Calculated properties

## LuScS₂Br₂, Te_Br defect (next to 2 Lu) in a sheet, 1 out of 12
r²SCAN results
remark: doubtful
conduction band minimum below the vacuum level: 5.68 eV

## (001) TaV₂Si₆ surface [C222], 6.4 Å thin film
r²SCAN results
work function Φ: 4.28 eV

## CuGaO₂ [Pna2₁], Al_Ga defect, 12.5% Al substitution
HSEsol results
remark: doubtful: differences from other cells or methods may come from unequal k-meshes, smearings or other settings
calculated largest energy gap near the Fermi level: 1.168 eV
calculated electronic gap between occupied and empty levels: 1.168 eV
measured: CuGaO2 (Pna21): optical gap 1.47 eV (at an unstated temperature, by diffuse reflectance, on a powder)

## LaNiRhSn2 [P4/nmm], (100) surface, 8.8 Å film
GGA-PBEsol results
work function Φ: 4.10 eV